DFT results

With PBE, we obtain for substitutional lead on the manganese site in MnTaSe2Te2 [P-6m2, #187] (substituted fraction x = 1/4) (remark: not the ground state) a density of states within about 0.4 eV of the Fermi energy of 0.601 states/eV per atom, a spin polarization around the Fermi energy of 9.07 % and a largest on-site spin moment of 3.590 μ_B.
With PBEsol, we obtain for substitutional cadmium on the indium site in HgIn2 [I4/mmm, #139] (with 25% cadmium) a density of states within about 0.4 eV of the Fermi energy of 0.392 states/eV per atom.
Calculations on the (11-20) surface of Ca2N [R-3m, #166] (3.6 Å slab) with PBEsol (remark: doubtful) yield a vacuum work function of 2.09 eV. Experimentally, Ca2N (R-3m) has a work function of 2.6 eV (plane perpendicular to the anionic electron layer).
With PBE, we obtain for the (010) surface of M'-type YTaO4 (16.3 Å slab) a computed Eg^dir of 4.271 eV. Experiment gives bulk YTaO4 (C2/c) an optical gap of 5.0 eV (single crystal, absorption edge from Tauc plots of polarized transmittance).